Calculated properties

| compound | symmetry | system | lab value | functional | remark | result |
|---|---|---|---|---|---|---|
| cadmium mercury zinc telluride (Cd3Hg2Zn2Te7) | R3m, #160 | - | - | Stillinger-Weber (force field) | - | volume 32.1 Å³ per atom |
| gallium selenide (GaSe) | C2/m, #12 | - | GaSe (phase not stated): band gap 2.0 eV (approximate value) | HSEsol | - | calculated band gap 2.02 eV |
| Ba3Se2Te | P-3m1, #164 | - | - | PET-OMAD-S (machine-learned potential) | - | formation energy -1.93 eV per atom |
| Cd4SSeTe2 | Pmm2, #25 | - | - | DFT-LDA | doubtful: it includes the strain energy of another functional's geometry | formation energy -0.31 eV per atom |
| Zr2VRh intermetallic | P4/mmm, #123 | - | - | optPBE-vdW | - | density of states within about 0.2 eV of the Fermi level 1.221 states/eV per atom; mean Fermi velocity 2.981 10⁵ m/s |
| NaSbO2 | C2/c, #15 | - | - | MGGAC | - | calculated band gap 2.01 eV |
| W2TiSi2C5 | P3m1, #156 | - | - | DFT (PBEsol) | - | density of states within about 0.2 eV of the Fermi level 0.493 states/eV per atom |
| calcium iridium aluminum silicide (Ca2Ir2AlSi) | P4mm, #99 | - | - | r2SCAN meta-GGA | - | density 6.932 g/cm³; mean distance to the nearest neighbour 2.646 Å; lattice constant a 4.214 Å; lattice constant c 7.011 Å; mean distance from the Al site to its 4 nearest neighbours 2.491 Å |
| InGa2N2As | Imm2 | +1.5% biaxial strain in the (001) plane, other dimensions held | - | MACE-MPA-0 (machine-learned potential) | doubtful: it relaxed to a cell whose proportions differ from the given one's by over 8% | lowest optical phonon at the zone centre (negative if imaginary) 62.31 cm⁻¹ |
| CoZn2 intermetallic | P-3m1, #164 | - | - | r2SCAN meta-GGA | - | density 8.233 g/cm³; mean distance to the nearest neighbour 2.545 Å; lattice constant a 2.633 Å; lattice constant c 6.374 Å; mean distance from the Co site to its 12 nearest neighbours 2.589 Å |
| tantalum vanadium indium carbide (TaV3In2C2) | P3m1, #156 | - | - | HSE06 hybrid DFT | - | calculated band gap 0.00 eV |
| cesium magnesium hydride (Cs2MgH4) | I4/mmm, #139 | - | Cs2MgH4 (Pnma): volume 23.59 Å³/atom (diffraction) | PET-OMat-S (machine-learned potential) | - | volume 20.2 Å³ per atom |